{"formula": "Bi2WO6", "sg": "C2/m", "xc": "HSE06+D3", "atomic volume [Å³ per atom]": 13.4, "measured": "volume = 14.40 Å³/atom (diffraction)"}
{"formula": "lanthanum gold germanide La₃Au₇Ge₄", "sg": "C2/m", "case": "(100) facet", "xc": "DFT-r2SCAN", "remark": "on (100), with the saddle 0.03 eV below the gas", "r2SCAN NH₃(g) dissociative chemisorption barrier [eV]": 0.00}
{"formula": "Cu₂HgSiSe₄", "sg": "I4̄2m", "xc": "r2SCAN+rVV10", "shear modulus μ [GPa]": 25, "modulus of elasticity [GPa]": 67}
{"formula": "ruthenium aluminum germanide Ru₃Al₂Ge", "sg": "P3̄m1", "xc": "DFT-r2SCAN", "magnetization M [Bohr magnetons per atom]": 0.00}
{"formula": "Mn-Sn compound Mn₃Sn", "sg": "Pm3̄m", "case": "(221) facet", "xc": "DFT-r2SCAN", "work function φ [eV]": 4.02}
{"formula": "Gd₂₄Ga₇BO₄₈", "sg": "Cm", "xc": "DFT-HSE06", "calculated band gap in the presence of spin-orbit coupling [eV]": 5.28}
{"formula": "barium yttrium copper selenide BaYCuSe₃", "sg": "Cmcm", "xc": "DFT-HSE06", "calculated band gap E_g [eV]": 1.77}
{"formula": "barium tantalum oxide Ba₄Ta₂O₉", "sg": "P6₃/m", "case": "(0001) facet", "xc": "DFT-r2SCAN", "depth of the conduction band minimum below the vacuum level in semilocal DFT [eV]": -1.05, "ionization potential (semilocal DFT) [eV]": 3.58}
{"formula": "manganese tin oxide MnSn₂O₆", "sg": "P4₂/mnm", "case": "element: Mn", "xc": "PBEsol+U+V (U and V by linear response)", "PBEsol+U+V band gap [eV]": 0.99}
{"formula": "Y₅Ge₂Sb₂", "sg": "Cmce", "xc": "DFT-r2SCAN", "bulk modulus [GPa]": 67}
{"formula": "TaW3B4", "sg": "Pmm2", "case": "(111) surface", "xc": "DFT-PBEsol", "surface energy γ [J m-2]": 2.85}
{"formula": "Li6TlPb", "sg": "R-3m", "xc": "r2SCAN+rVV10", "atomic volume [Å³ per atom]": 18.2}